DFT results

| Crystal | Space group | Case | Method | Remark | Result | expt. |
|---|---|---|---|---|---|---|
| Bi2F8Fe | C2/m | +1% biaxial strain in the (001) plane | r2SCAN+rVV10 | - | largest spin moment on one atom 3.527 μB; energy relative to the unstrained cell 0.982 meV/atom; mean in-plane stress, positive in tension 1.086 GPa | - |
| Br5Cs2IMo | I4mm | -0.75% biaxial strain in the (001) plane | hybrid DFT (HSE06) | doubtful: the run may have ended in a false, metastable or unconverged electronic or spin state | largest spin moment on one atom 1.863 μB | - |
| BrCuEuS | P4/nmm | - | hybrid DFT (HSE06) | - | largest spin moment on one atom 6.715 μB | - |
| Ag2BrCl5V | I4mm | - | hybrid DFT (HSE06) | - | largest spin moment on one atom 1.149 μB | - |
| La2LiO6Ru | P2_1/c | +1.2% biaxial strain in the (001) plane | hybrid DFT (HSE06) | - | largest spin moment on one atom 2.131 μB; median energy of the optical transitions 8.393 eV | unstrained La2LiO6Ru (P21/c): ordered moment 2.2 μB (for Ru, give or take 0.2, by neutron diffraction) |
| Br6Mg2Mn | R-3 | - | hybrid DFT (HSE06) | - | largest spin moment on one atom 4.559 μB | - |
| Fe3SiW2 | P6_3/mmc | spins up-up-down | DFT-LDA | - | largest spin moment on one atom 0.684 μB | - |
| Br2IV | Ama2 | spins up-down-up-down | DFT-LDA | - | largest spin moment on one atom 1.531 μB; energy relative to the parallel start 70.01 meV per V atom | - |
| HgMn2PbTe4 | C2/m | - | hybrid DFT (HSE06) | - | largest spin moment on one atom 4.456 μB | - |
| EuI3O9 | P2_1/c | - | TASK | - | largest spin moment on one atom 5.903 μB | - |
| BaCr2O5 | Pmmn | +1.5% uniaxial strain along [001] | hybrid DFT (HSE06) | doubtful: the result may have an error that comes from the set-up or the analysis | largest spin moment on one atom 1.636 μB | - |
| O7Ti2V2 | Fd-3m | - | PBEsol+SOC | - | largest spin moment on one atom 1.909 μB; largest orbital moment on one atom, in size 0.051 μB | - |